| Crystal | Symmetry | Case | Theory | Remark | Net magnetic moment [μB/atom] | experiment |
|---|---|---|---|---|---|---|
| FeCo2 | P-3m1 | - | optB88-vdW | - | 1.92 | - |
| GdFeO3-type YTiO3 | - | (100) surface plane, film thickness 11.4 Å | PBE | - | 0.20 | - |
| orthorhombic CoTe2 | Pnnm | - | PBE | doubtful | 0.17 | - |
| spinel LiTi2S4 | - | - | r²SCAN | doubtful | 0.12 | - |
| EuFe2As2 | I4/mmm | - | r²SCAN | - | 2.16 | EuFe2As2 (Fmmm): saturation moment per atom 1.4 μB (in a saturating field, along c, 2 K, SQUID magnetometry) |
| Ru2Ir | - | (0001)-oriented film, ~13 Å thick ({111} of the parent cubic lattice), outermost Ru replaced by Co | RPBE | - | 0.63 | - |
| Fe5CoNi4 | P2/m | (110) surface plane, film thickness 8.5 Å | PBEsol | - | 1.75 | - |
| NbFeZn2 | P4/mmm | (110) surface plane, film thickness 7.7 Å | PBE | - | 0.60 | - |
| B2 CoFe | Pm-3m | (110) surface, 10.0 Å film | WC | - | 2.26 | - |
| beta-Co | - | (111) surface plane, film thickness 8.0 Å | PBEsol | - | 1.68 | - |
| CoFe2O4 | Fd-3m | - | PBE | doubtful | 0.71 | saturation moment per atom 0.529 μB (inverse spinel, extrapolated to 0 K) |
| NiFe | C2/m | (100) surface plane, film thickness 4.1 Å | PBE | - | 1.74 | - |
| Ru2PtCoAl2 | P4mm | - | PBEsol | - | 0.38 | - |
| MnCoPdNi | Pmm2 | (110) surface plane, film thickness 8.5 Å | revPBE | - | 1.63 | - |
| NiNbO4 | P2/c | (001) surface, 5.0 Å film | r²SCAN | - | 0.17 | - |
| L10-ordered MnGa | - | (101) surface plane, film thickness 10.9 Å | PBE | - | 1.35 | - |
| CoPd | R-3m | (11-20) surface plane, film thickness 5.3 Å | PBEsol | - | 1.14 | - |
| Co3Pd | Pmmm | (110) surface plane, film thickness 6.2 Å | PBE | - | 1.44 | - |
| Co2Si | Pnma | - | PBE | - | 0.20 | - |
| CrAu4 | I4/m | - | PBEsol | - | 0.77 | - |
| IrCo | - | (001)-oriented film, ~9 Å thick ({311} of the parent cubic lattice), outermost Ir replaced by Pt | PBEsol | doubtful | 1.01 | - |
| HfVO4 | I41md | (110) surface plane, film thickness 9.5 Å | PBE | - | 0.17 | - |
| Mn2IrPt | C2/m | - | PBE | not the ground state | 0.88 | - |
| Ce2O3 | - | (0001)-oriented film, thickness ~12 Å, S replacing the outermost O atoms | PBEsol | - | 0.37 | - |